Computed values

Formula; Space group; Case; Theory; Remark; Result; experimental value
Ti2SiGe; Pmmm; -; PET-OMat-S (machine-learned potential); -; wavenumber of the lowest-lying optical phonon at the Brillouin zone centre (negative if imaginary) 87.13 cm⁻¹; -
ordered In₀.₅Ga₀.₅N; R3m; -; HSE; -; calculated smallest direct gap 1.112 eV; In0.5Ga0.5N (alloy, wurtzite, P63mc): band gap 1.75 eV (film, 295 K, optical absorption)
InGaSSe; Pm; -; SevenNet-l3i5+D3(BJ) (machine-learned potential); -; wavenumber of the lowest-lying optical phonon at the Brillouin zone centre (negative if imaginary) 15.72 cm⁻¹; -
ordered W₀.₅Mo₀.₅Zn₆; R3̄m; -; GGA-PBEsol; -; highest spin magnetic moment among all atomic sites 0.001 μ_B; -
PbGa₂H₂; P3̄m1; -; optB88-vdW; doubtful: it includes the strain energy of another functional's geometry; formation energy from the elements 0.20 eV per atom; -
ilmenite-type MgTiO₃; -; -; r²SCAN; -; volume 10.2 Å³ per atom; volume 10.26 Å³/atom (diffraction)
Zr2N2O; I4/mmm; -; GGA-PBEsol; -; K_0 157 GPa; -
WMoGeSi₃; Amm2; +1% uniaxial strain along [100]; MACE-MPA-0 (machine-learned potential); -; "total energy per atom referenced to zero strain 2.124 meV per atom; uniaxial tensile stress (negative in compression) 4.845 GPa"; -